Co$_5$Sn$_{11}$Ru$_3$Te$_{13}$ (cobalt tin ruthenium telluride) (P$\bar{1}$, triclinic) by r2SCAN -> volume per atom 25 Å^3/atom
BiCuI$_4$ (bismuth copper iodide) (P4$_1$22, tetragonal) by r2SCAN+rVV10 -> volume per atom 37 Å^3/atom
Cr1 Li1 O4 Si1 (Pnma, orthorhombic) by r2SCAN+U -> volume per atom 10 Å^3/atom
RhPtGa (Pnma) by r2SCAN -> volume per atom 14 Å^3/atom
GdBeAlO$_4$ (gadolinium beryllium aluminum oxide) (Pnma, orthorhombic) by r2SCAN -> volume per atom 11 Å^3/atom
HfTe (P4/nmm) by r2SCAN+D4 -> volume per atom 25 Å^3/atom
CsAg$_2$I$_3$ (cesium silver iodide) (Cmcm, orthorhombic) by r2SCAN+rVV10 -> volume per atom 36 Å^3/atom; vs lab value: CsAg2I3 (Pnma): volume 39.52 Å³/atom (diffraction)
NaCl-type ThN by r2SCAN -> volume per atom 17 Å^3/atom; vs lab value: volume 17.07 Å³/atom (diffraction)